Computed values

GaCuMg (P-62m) by r²SCAN => volume 16 Å³/atom
Cs<sub>4</sub>FrHBr<sub>4</sub> (I4/m), -1.5% axial strain in the [100] direction by r²SCAN+rVV10 => volume 45 Å³/atom
AuLi<sub>5</sub>O<sub>4</sub> (C2/m) by MACE-MPA-0+D3(BJ) (machine-learned potential) => volume 10 Å³/atom
MgGeAsP (I2<sub>1</sub>2<sub>1</sub>2<sub>1</sub>) by r²SCAN => volume 23 Å³/atom
VIr (I41/amd) by PBEsol => volume 13 Å³/atom [experiment: VIr (P4/mmm): volume 13.79 Å³/atom (diffraction)]
ordered Sc<sub>0.75</sub>Al<sub>0.25</sub>N (Pm-3m), under 20 GPa pressure by SOGGA11 => volume 10 Å³/atom
ordered Mo<sub>0.5</sub>W<sub>0.5</sub>O<sub>3</sub> (Cmm2) by PET-MAD-S 1.6 (machine-learned potential) => volume 14 Å³/atom
Sc<sub>4</sub>In<sub>2</sub>YLaTe<sub>4</sub> (I4mm) by r²SCAN => volume 27 Å³/atom
ZnS (P3m1), +1% biaxial strain in the (10-10) plane by PET-MAD-S 1.6 (machine-learned potential) => volume 20 Å³/atom [experiment: unstrained ZnS (10-layer polytype, P63mc): volume 19.76 Å³/atom (diffraction)]
Al<sub>3</sub>Cu<sub>2</sub> (P-3m1) by HSE06 => volume 15 Å³/atom
NiCo<sub>2</sub>Ti (Cmmm) by MACE-MPA-0 (machine-learned potential) => volume 12 Å³/atom
Bi<sub>3</sub>AuCo (P2<sub>1</sub>/m), (001) plane strained biaxially by +2% by HSE06 => volume 25 Å³/atom
ordered Mg<sub>0.5</sub>Zn<sub>0.5</sub>Te (I-42d) by r²SCAN => volume 31 Å³/atom
SnCl<sub>3</sub>Br (Pmn2<sub>1</sub>) by LDA => volume 29 Å³/atom
Ag3VS3Se (R3m) by LDA => volume 24 Å³/atom
1T-SnSe2 (P-3m1), +2.25% uniaxial strain along [1-100] by PET-MAD-S 1.6+D3(BJ) (machine-learned potential) => volume 26 Å³/atom [experiment: unstrained SnSe2 (P-3m1): volume 25.73 Å³/atom (diffraction)]
ordered Mg<sub>0.5</sub>Zn<sub>0.5</sub>Se (Pmn2<sub>1</sub>) by WC => volume 25 Å³/atom
Au<sub>2</sub>Nb (Immm) by SCAN => volume 17 Å³/atom [experiment: Au2Nb (P6/mmm): volume 16.89 Å³/atom (diffraction)]
AuV<sub>8</sub> (I4/mmm), (001) plane strained biaxially by -1% by HSE06 => volume 13 Å³/atom
Cs3SO4Cl (P-43m) by vdW-DF2 => volume 28 Å³/atom
AlRu (P4/mmm) by BEEF-vdW => volume 14 Å³/atom [experiment: AlRu (Pm-3m): volume 13.39 Å³/atom (diffraction)]
Ta<sub>3</sub>C<sub>2</sub>P (P6<sub>3</sub>/mmc) by r²SCAN => volume 13 Å³/atom
ZnSiN<sub>2</sub> (R-3m), +1.5% axial strain in the [0001] direction by PBEsol => volume 9 Å³/atom
HfCu<sub>2</sub>Ba<sub>2</sub>Se<sub>5</sub> (C2/m) by SOGGA => volume 24 Å³/atom